compound, symmetry, case, functional, remark, result, experiment
B19 WIr, -, (001) in-plane biaxial strain of -0.8%, r²SCAN+SOC, -, average volume per atom 14.7 A^3/atom, unstrained WIr (Pmma): volume = 14.78 Å³/atom (diffraction)
GaAl3N3As, Pm, -, MS-PBEl, -, average volume per atom 13.4 A^3/atom, -
HfSH₂, "R3m, No. 160", -, PET-OMAD-S (machine-learned potential), -, C44 83.91 GPa; νH 0.207; polycrystalline longitudinal sound velocity 5.622 km/s; S-wave velocity of the polycrystalline material 3.418 km/s; elastic Debye temperature θD 511.6 K, -
Ca₃AlN₃, "P4/mmm, No. 123", -, GGA-PBEsol, -, average DOS within approximately ±0.2 eV of the Fermi level 0.373 states/eV per atom; polycrystalline shear modulus in the Voigt-Reuss-Hill approximation 43.38 GPa; polycrystalline Young's modulus (Hill) 110.1 GPa; C11 145.0 GPa; C12 37.46 GPa; C13 50.51 GPa, -
SrRuO₄F, "C2/m, No. 12", at the lattice parameters of CaRuO₄F, AM05, -, average DOS within approximately ±0.4 eV of the Fermi level 0.509 states/eV per atom; spin polarisation in the vicinity of the Fermi level 44.18 %; largest local spin magnetic moment μ_spin 0.507 μ_B, -
lithium peroxide (LiO), "P6̄m2, No. 187", -, PBE0, -, theoretical electronic band gap 4.62 eV, "LiO (P63/mmc): optical gap = 3.0 eV (powder, 295 K, UV/Vis diffuse reflectance)"
YRh₄P₃, "P4/mmm, No. 123", -, PET-MAD-S 1.6 (machine-learned potential), without LO-TO splitting, top zone-centre optical mode 380 1/cm, -
Mo2WAl, P4/mmm, -, LDA, -, elastic Debye temperature θD 353.8 K, -
SnNb2GaSb2, P-4m2, -, LDA, -, average DOS within approximately ±0.2 eV of the Fermi level 0.380 states/eV per atom, -
ordered Mg₀.₄Cd₀.₂Zn₀.₄O, "Imm2, No. 44", -, HLE16, -, conduction-band effective mass 0.46 m_e, -
Ga₇P₃As₃Sb, "R3m, No. 160", +1.2% [0001] uniaxial strain, GGA-PBEsol, -, average volume per atom 22.5 A^3/atom, -
Cs₂TiIBr₄Cl, "I4mm, No. 107", -, GGA-PBEsol, -, enthalpy of formation -1.67 eV/atom, -
RbLiMg₃O₄, "Cm, No. 8", -, HSE06, -, theoretical minimum direct energy gap 5.154 eV, -
monoclinic Ba₂BiSbO₆, -, -, BLYP, -, theoretical electronic band gap 1.95 eV, -
CaCuP, "P6₃/mmc, No. 194", -, r²SCAN-L, -, theoretical electronic band gap 0.00 eV, "CaCuP (hexagonal, planar Cu-P sheets, P63/mmc): optical gap = 2.5 eV (film, optical transmission and reflection)"
2H-tungsten disulfide, -, -1.5% [11̄00] uniaxial strain, rev-vdW-DF2, -, minimum optical phonon frequency ω_min at the Γ point (imaginary modes negative) 25.29 1/cm; average κL at room temperature 122.3 W/(m K); 300 K lattice thermal conductivity (LTC) transverse to the c axis 182.0 W/(m K); lattice thermal conductivity κL along c at room temperature 2.971 W/(m K); isotropic average of the lattice thermal conductivity tensor at room temperature in the absence of isotopic disorder 166.1 W/(m K), "unstrained WS2 (P63/mmc): thermal conductivity = 53 W/(m K) (bilayer), thermal conductivity = 124 W/(m K) (in the basal plane, 295 K), thermal conductivity = 1.7 W/(m K) (along c, 295 K)"
ordered AlP₀.₅As₀.₅, "P4̄m2, No. 115", "under uniaxial strain of +2.4% in the [001] direction, other dimensions fixed", HSE06, -, theoretical electronic band gap 1.89 eV, -
Mo₄WRu₃, "I4/mmm, No. 139", at the lattice parameters of Ta₄WRu₃, WC, -, average DOS within approximately ±0.2 eV of the Fermi level 1.406 states/eV per atom, -
CoPdGe₄, "R3̄m, No. 166", (0001) in-plane biaxial strain of -1%, r²SCAN, without LO-TO splitting, top zone-centre optical mode 243 1/cm, -
ordered MoS₀.₇₅Se₀.₂₅Te, "P3m1, No. 156", (0001) in-plane biaxial strain of -0.8%, rVV10, -, elastic strain energy 1.691 meV per atom; average of the two in-plane principal stresses (tension taken as positive) -1.520 GPa, -
PtNi3Ge2Si2, Amm2, -, LAK, -, average DOS within approximately ±0.2 eV of the Fermi level 0.268 states/eV per atom, -
Mn₂GeSe₄, "Cmmm, No. 65", -, MACE-MPA-0 (machine-learned potential), not the ground state, bulk modulus 49 GPa, -
SnCuGe, "F4̄3m, No. 216", -, SOGGA, -, polycrystalline shear modulus in the Voigt-Reuss-Hill approximation 5.91 GPa; polycrystalline Young's modulus (Hill) 17.35 GPa; C11 124.7 GPa; C12 69.40 GPa; C44 0.34 GPa; νH 0.467, -
Ta₂MoRh, "P4/mmm, No. 123", -, PET-OMat-S (machine-learned potential), without LO-TO splitting, top zone-centre optical mode 241 1/cm, -
Hf2TiTaN, P4/mmm, -, HSE06, -, theoretical electronic band gap 0.00 eV, -
η-Mn3N2, I4/mmm, -0.8% uniaxial strain along [001], r²SCAN+rVV10, -, theoretical electronic band gap 0.00 eV, -
Ti₄SiO, "P2/m, No. 10", -, r²SCAN, -, minimum optical phonon frequency ω_min at the Γ point (imaginary modes negative) -26.27 1/cm, -
InAlBAs₃, "P3m1, No. 156", -, LDA+SOC, -, average DOS within approximately ±0.2 eV of the Fermi level 0.045 states/eV per atom, -
Pb2SnF8, C2/m, -, r²SCAN, -, theoretical electronic band gap 4.58 eV, -
MgCu₂SnSe₃Te, "Cm, No. 8", -, N12, without LO-TO splitting, top zone-centre optical mode 279 1/cm, -
ordered In₀.₅Ga₀.₅N, "I4̄2d, No. 122", -, DD-RSH-CAM, -, theoretical electronic band gap 1.26 eV, "In0.5Ga0.5N (alloy, wurtzite, P63mc): band gap = 1.75 eV (film, 295 K, optical absorption)"
YTi₃Al₈, "R3m, No. 160", -, GGA-PBEsol, -, average volume per atom 16.8 A^3/atom, -